{"compound": "BC₁₅", "system": "atomically thin sheet, dopants on nearby sites", "method": "DFT (PBE)", "E_vac − E_CBM [eV]": 5.02}
{"compound": "trigonal LaYO₃ (lanthanum yttriate)", "space_group": "#156", "system": "(11-20) facet, 5.7 Å thin film", "method": "PBE0@PBE", "calculated band gap [eV]": 4.59}
{"compound": "cubic PtFeNi₆", "space_group": "#225", "method": "DFT (PBEsol)", "cell length a [Å]": 7.100, "crystal density [g/cc]": 11.19, "mean nearest-neighbour distance [Å]": 2.510, "mean nearest-neighbour (NN) distance of nickel for a coordination number of 12 [Å]": 2.510}
{"compound": "SnGeO4", "space_group": "P-421m", "system": "In substituting for Sn, 1 in 4", "method": "SevenNet-l3i5+D3(BJ) (machine-learned potential)", "substitutional energy [eV]": 2.02}
{"compound": "monoclinic ordered Mo₀.₅W₀.₅Te₂", "space_group": "#12", "system": "atomically thin sheet, 4-layer stack", "method": "rVV10", "cleaving energy [J/m²]": 0.47}
{"compound": "orthorhombic ordered NiGe₀.₅Si₀.₅", "space_group": "#25", "method": "DFT (PBEsol)", "E_form [eV per atom]": -0.39}
{"compound": "orthorhombic cadmium diphosphide", "system": "neutral P monovacancy (site 1 of 2), 24-atom supercell", "method": "DFT (PBE)", "remark": "doubtful: the moment doesn't fit the electron count, so bands are partly filled on this k-mesh", "total magnetization of the cell [μ_B]": 0.895, "maximum local spin moment [μ_B]": 0.150}
{"compound": "L12 Ni3Fe", "space_group": "Pm-3m", "system": "(111) surface, 8.1 Å film", "method": "DFT-LDA", "density of electronic states g(E) within roughly 0.2 eV on either side of the Fermi level [states/eV per atom]": 0.897, "degree of spin polarisation around EF [%]": -64.58, "maximum local spin moment [μ_B]": 2.802}
{"compound": "monoclinic GaAl₂N₃", "space_group": "#8", "system": "neutral N monovacancy (site 6 of 6), 24-atom supercell", "measured": "GaAl2N3 (alloy, P63mc): band gap 4.87 eV (film, optical transmittance and reflectance)", "method": "hybrid DFT (HSE06)", "calculated widest DOS gap near the Fermi level EF [eV]": 2.668, "calculated HOMO-LUMO gap [eV]": 0.000}
{"compound": "tetragonal Pb₄HfTiSn₂O₁₂", "space_group": "#107", "method": "MACE-MPA-0 (machine-learned potential)", "E_form [eV per atom]": -2.06}
{"compound": "HfTiO4", "space_group": "I-4m2", "system": "(100) surface, 7.8 Å film", "method": "PET-OMat-S (machine-learned potential)", "surface energy σ [J/m²]": 0.67}
{"compound": "monoclinic MnSSe", "space_group": "#10", "system": "atomically thin sheet, 1-layer slab", "method": "rev-vdW-DF2", "mean nearest-neighbour distance [Å]": 2.360, "z_max − z_min of the atomic positions [Å]": 3.052, "cell length a [Å]": 3.302, "cell parameter along the b axis [Å]": 5.791}
{"compound": "tetragonal TiAg(100) slab", "space_group": "#129", "system": "5.7 Å thin film", "method": "DFT (PBE)", "density of electronic states g(E) within roughly 0.2 eV on either side of the Fermi level [states/eV per atom]": 1.076}
{"compound": "tetragonal PbAlS₂F", "space_group": "#123", "method": "DFT (PBEsol)", "cell length a [Å]": 4.787, "c-axis lattice parameter [Å]": 3.753}
{"compound": "rhombohedral GaAlAsSb(11-20) slab", "space_group": "#160", "system": "12.6 Å thin film", "method": "DFT (PBEsol)", "calculated band gap [eV]": 0.61}
{"compound": "PbSeO3", "space_group": "P21/m", "system": "sheet, 1 layer", "measured": "bulk PbSeO3 (P21/m): band gap 3.17 eV", "method": "PBE0@PBE", "calculated Eg^dir [eV]": 5.759}
{"compound": "TaNiB₂", "system": "(001) surface slab, approx. thickness 8 Å, Pd instead of the outermost Ni", "method": "DFT (PBEsol)", "mean nearest-neighbour distance [Å]": 1.978, "z_max − z_min of the atomic positions [Å]": 6.887, "substituent–host NN distance in the slab [Å]": 2.169}
{"compound": "K5Cl3Br2", "space_group": "Immm", "system": "(100) surface, 6.7 Å film", "method": "DFT (PBE)", "E_vac − E_CBM [eV]": 0.97}
{"compound": "orthorhombic CoFe(010) slab", "space_group": "#65", "system": "16.2 Å thin film", "method": "EAM (force field)", "surface energy σ [J/m²]": 1.77}
{"compound": "rhombohedral In₂GaAlSb₄", "space_group": "#160", "system": "neutral antisite In on the Sb sublattice (next to 1 Ga and 3 In), vs. pure elements, 32 atoms/cell", "method": "DFT (PBE)", "remark": "doubtful", "energy of formation [eV]": 1.08}
{"compound": "BC2N", "space_group": "P2221", "system": "(110) surface, 5.1 Å film", "method": "DFT (PBEsol)", "ionization potential (IP) [eV]": 5.68}
{"compound": "orthorhombic Cd₂GaTaP₄", "space_group": "#25", "system": "Ge incorporated on the P sublattice (next to 2 Cd and 2 Ta), 1/16 substitution", "method": "PBE0", "remark": "doubtful", "total magnetization of the cell [μ_B]": 1}
{"compound": "Rh", "system": "(111) film, about 11 Å thick, with Cu for the outermost Rh", "method": "DFT (PBEsol)", "electron work function [eV]": 4.82}
{"compound": "hexagonal NbSe₂ (niobium(IV) selenide)", "space_group": "#194", "system": "atomically thin sheet, 1-layer slab", "method": "PBE+D3(BJ)", "mean nearest-neighbour distance [Å]": 2.599, "z_max − z_min of the atomic positions [Å]": 3.366, "cell length a [Å]": 3.430}
{"compound": "hcp metallic lithium", "space_group": "#194", "system": "substitutional Ga atom, 1/36 substitution", "method": "DFT (PBE)", "density of electronic states g(E) within roughly 0.4 eV on either side of the Fermi level [states/eV per atom]": 0.444}
{"compound": "tetragonal IrPdGe", "space_group": "#129", "method": "DFT (PBEsol)", "wavenumber of the lowest-lying optical phonon at the Brillouin zone centre (negative if imaginary) [cm-1]": 35.70}
{"compound": "rhombohedral NbSi₃C₄(11-20) slab", "space_group": "#160", "system": "7.8 Å thin film", "method": "DFT (r2SCAN)", "density of electronic states g(E) within roughly 0.2 eV on either side of the Fermi level [states/eV per atom]": 0.171}
{"compound": "orthorhombic Mg₂HgZnO₄(010) slab", "space_group": "#38", "system": "15.9 Å thin film", "method": "revPBE+D3(BJ)", "calculated Eg^dir [eV]": 0.606}
{"compound": "tetragonal Fe₂CoNi₂(110) slab", "space_group": "#107", "system": "6.9 Å thin film", "method": "DFT (PBEsol)", "electron work function [eV]": 4.71}
{"compound": "rhombohedral W₂Co₃Ir", "space_group": "#166", "method": "rVV10", "remark": "doubtful: it includes the strain energy of another functional's geometry", "E_form [eV per atom]": 0.05}
{"compound": "monoclinic HfTiGeSi₃(100) slab", "space_group": "#5", "system": "4.3 Å thin film", "method": "DFT-LDA", "electron work function [eV]": 4.34}
{"compound": "AgBiPCl", "space_group": "R3m", "system": "sheet, 1 layer", "method": "r²SCAN+D3(BJ)", "remark": "doubtful", "E_vac − E_CBM [eV]": 3.54}